First-principles data

Task: estimate the SevenNet-0 (machine-learned potential) result for Co6 Ni1 Pd1 [Pm].
Answer: volume per atom 11.4 Å3/atom

Task: estimate the r²SCAN result for Mo7 W5 [P2/m] ((001) biaxial strain, ε = -2%).
Answer: volume per atom 15.5 Å3/atom

Task: estimate the GGA-PBEsol result for Co1 Pd9 V2 [P4/mmm].
Answer: volume per atom 14.0 Å3/atom

Q: What does r²SCAN give for K4 N8 Nb3 Ta1 [P-4]?
A: The volume per atom is 18.3 Å3/atom.

Q: What does r²SCAN give for Si2 W1 [Pnma] ((001) biaxial strain, ε = -1.6%)?
A: The volume per atom is 13.8 Å3/atom.
When unstrained Si2 W1 (I4/mmm) is measured, the volume is 13.48 Å³/atom (diffraction).

Q: What does HSE give for HfSn3S7Se [R3m] (-1.6% biaxial strain in the (0001) plane)?
A: The volume per atom is 23.3 Å3/atom.

Task: estimate the GGA-PBEsol result for Au1 Ir5 [Cmmm] ((100) biaxial strain, ε = +2%).
Answer: volume per atom 14.9 Å3/atom

Q: What does GGA-PBEsol give for Pb1 Ti3 [Cmcm]?
A: The volume per atom is 17.9 Å3/atom.

Task: estimate the BEEF-vdW result for C2 N2 Nb3 Ru1 [P3m1].
Answer: volume per atom 11.1 Å3/atom

Task: estimate the r²SCAN result for C1 Ge2 Si2 [Imm2] (8 GPa).
Answer: volume per atom 15.9 Å3/atom

Q: What does r²SCAN give for Mg2 Pb1 Se2 Te1 [Immm] (+0.75% [001] uniaxial strain)?
A: The volume per atom is 26.0 Å3/atom.

Q: What does rVV10 give for C20 Cl14 N4 [P-1] (3 GPa)?
A: The volume per atom is 14.6 Å3/atom.